DFT results

Calculations on Cr8P5 in Amm2 with r²SCAN yield a distance between the nearest chromium and phosphorus atoms of 2.32 angstrom.
In experiments on CaC2 (I4/mmm), the bulk modulus is 62 GPa (CaC2-I, tetragonal, powder, in situ high-pressure XRD). Calculations on CaC2 in I4/mmm with r²SCAN yield a dE_g/dP of -70.0 meV/GPa, a calculated band gap volume deformation potential of 4.09 eV, a calculated volume deformation potential of the minimum direct band gap of 2.67 eV and a bulk modulus of elasticity of 58.4 GPa.
Calculations on Cu5AuZn6 in Cmmm with r²SCAN yield an average QTAIM atomic volume of Cu of 12.7 Å³, an average QTAIM atomic volume of Au of 19.6 Å³ and an average QTAIM atomic volume of Zn of 12.2 Å³.
Calculations on Li7W5O16 in P1 with r2SCAN+U yield a volume per atom of 10 A^3/atom.
With r²SCAN, we obtain for AgPdSe3 in C2/m a hyperbolic bandwidth of 0.12 eV and a mean imaginary dielectric constant ε₂ due to interband transitions at wavelengths of 800 to 2500 nm of 23.
With r²SCAN, we obtain for Na2LiMnAs2 in Ibam a calculated energy gap Eg in the insulating spin channel of 1.24 eV.
With r²SCAN, we obtain for Y3ZnAl3Sn2 in P-62m a C_abs/V of a small sphere in water (400–700 nm) of 11 μm²/μm³ and a C_abs/V of a small sphere in water (700–1350 nm) of 3.2 μm²/μm³.
With r2SCAN+rVV10, we obtain for C14H14CoN8O2 in P21/c an average electron effective mass of 5.70 m_e.
Calculations on VOBr2 in Immm with r2SCAN+U+rVV10 yield a volume per atom of 21 A^3/atom.
With r²SCAN, we obtain for RbGaAs2O7 in P-1 a ΔEf of -1.7 eV/atom.
With r2SCAN+U+rVV10, we obtain for K2Hg2NiBr8 in P-1 a T_ord (mean field) of 21 K and a ΘCW of -21 K.
With r2SCAN+rVV10, we obtain for Hg(NH2)Cl in Pmma an elastic constant C11 of 77.8 GPa, an elastic constant C12 of 26.3 GPa, an elastic constant C13 of 24.1 GPa, an elastic constant C22 of 47.2 GPa, an elastic constant C23 of 35.9 GPa and an elastic constant C33 of 45.0 GPa.
With r2SCAN+U, we obtain for K3MoF7 in Cm an electron effective mass at 9° from the normal to the bc plane of 46 m_e.
Calculations on PbSnGeBr6 in P42nm with r2SCAN+rVV10 yield a main component Vzz of the EFG tensor at Pb of -4.84 ×10²¹ V/m², an electric field gradient asymmetry η at the lead nucleus of 0.59, a main component Vzz of the EFG tensor at Sn of -1.84 ×10²¹ V/m², an electric field gradient asymmetry η at the tin nucleus of 0.34, a main component Vzz of the EFG tensor at Ge of 0.85 ×10²¹ V/m² and an electric field gradient asymmetry η at the germanium nucleus of 0.72.
With r²SCAN, we obtain for TiTaB3 in Cmcm an electronic density of states at the Fermi level N(EF) of 0.15 per eV per atom.
With r²SCAN, we obtain for Na5V2N5 in C2/m an average partial charge on sodium by Bader partitioning of 0.83 e, an average partial charge on vanadium by Bader partitioning of 1.88 e and an average partial charge on nitrogen by Bader partitioning of -1.58 e.
With r2SCAN+rVV10, we obtain for C6H8CdN10O2 in Fdd2 a DOS effective mass md* of the conduction band of 9.1 m_e, an effective density of states at the conduction band edge at room temperature of 6.9e+20 cm^-3, a spacing of the two lowest CBs of 0.00 eV, an effective mass of holes of 21 m_e, a hole density-of-states effective mass of 15 m_e and an effective density of states in the valence band at room temperature of 1.5e+21 cm^-3.
Calculations on AgTeBr4 in Cccm with r2SCAN+rVV10 yield a 4d-projected local density of states at the Fermi level per eV per silver atom of 0.045, a 5s-projected local density of states at the Fermi level per eV per tellurium atom of 0.020, a 5p-projected local density of states at the Fermi level per eV per tellurium atom of 0.44 and a 4p-projected local density of states at the Fermi level per eV per bromine atom of 0.094.
With r2SCAN+rVV10, we obtain for Ba3Ta2S7 in Cmmm an interband contribution to ε2 at 3 eV of 8.5 and an interband contribution to ε2 at 5 eV of 5.1.
With r²SCAN, we obtain for YNiZn2 in Cmcm a distance between the nearest nickel and zinc atoms of 2.50 angstrom and a distance between the nearest yttrium and nickel atoms of 2.65 angstrom.
Calculations on Y3Mg3RhIr2 in P-62m with r²SCAN yield a reflectance at 450 nm of 57 %, a reflectance at 550 nm of 54 %, a reflectance at 633 nm of 58 % and a reflectance at 650 nm of 59 %.
With r²SCAN, we obtain for rhombohedral YOF in R-3m an elastic constant C11 of 243 GPa, an elastic constant C12 of 104 GPa, an elastic constant C13 of 103 GPa, an elastic constant C33 of 215 GPa, an elastic constant C44 of 83.8 GPa and an elastic constant C14 of 26.0 GPa.
Calculations on AuInGa in P4/nmm with r²SCAN yield an interband contribution to ε2 at 0.5 eV of 83, an interband contribution to ε2 at 0.75 eV of 55, an interband contribution to ε2 at 1 eV of 37, an interband contribution to ε2 at 1.25 eV of 26, an interband contribution to ε2 at 1.5 eV of 19 and an interband contribution to ε2 at 2 eV of 29.
Calculations on Ba2YCr3O7 in Pmmm with r2SCAN+U yield a main component Vzz of the EFG tensor at Ba of -11.2 ×10²¹ V/m², an electric field gradient asymmetry η at the barium nucleus of 0.72, a magnitude of the Ba quadrupole coupling constant of 63.9 MHz, a highest NQR transition frequency for Ba of 34.6 MHz, a main component Vzz of the EFG tensor at Y of -1.61 ×10²¹ V/m² and an electric field gradient asymmetry η at the yttrium nucleus of 0.15.
Calculations on AgCoScF6 in P-31c with r2SCAN+U yield a magnetization of 0.27 T.
With r2SCAN+U, we obtain for Na2InCrO4 in P2/m a hole effective mass along the b axis of 4.0 m_e and a hole effective mass mh* at 7° to the [101] axis of 18 m_e.
Calculations on ScRuPdIn in F-43m with r²SCAN yield an electronic density of states at the Fermi level N(EF) of 0.28 per eV per atom.
With r2SCAN+rVV10, we obtain for Sc2PuBr6 in C2/m a magnetization M of 0.0 μB per atom.
Calculations on BaCaCdBi2 in Cmc21 with r2SCAN+rVV10 yield a magnitude of the Ca quadrupole coupling constant of 1.02 MHz, a highest NQR transition frequency for Ca of 0.219 MHz, a main component Vzz of the EFG tensor at Cd of 4.74 ×10²¹ V/m² and an electric field gradient asymmetry η at the cadmium nucleus of 0.53.
Calculations on Nb6PtAl in Pm-3 with r²SCAN yield a magnetization of 0.068 T and a spin polarization P at the Fermi energy of 20 %.
In experiments on C3H5N5O2 (C2/c), the volume is 10.10 Å³/atom (296 K, diffraction). With r2SCAN+rVV10, we obtain for C3H5N5O2 in C2/c a volume per atom of 9 A^3/atom.
With r2SCAN+rVV10, we obtain for Cs3KTl2H6 in P-3m1 an electron occupation of the 6p subshell per thallium atom of 1.9, an occupied Tl 6p band center relative to the valence band maximum of -1.62 eV, an electron occupation of the 1s subshell per hydrogen atom of 1.3 and an occupied H 1s band center relative to the valence band maximum of -2.57 eV.